When stannite Cu2HgSnSe4 (space group I-42m) is calculated with GGA-PBE, the mean atomic volume is 25.6 A^3/atom. Measurements on it find a volume of 24.25 Å³/atom (diffraction).

When rhombohedral PbHgS$_2$ (space group R3m) is calculated with PBE+D3, the calculated direct gap E$_g$,dir is 1.059 eV.

When SnSi2C3 (space group P3m1) is calculated with rVV10, the electronic density of states near the Fermi level (within about 0.2 eV) is 0.153 states/eV per atom.

We ran r²SCAN on cubic TiAu (space group Pm$\bar{3}$m) (at the lattice parameters of TiPd) and found that its calculated band gap is 0.00 eV.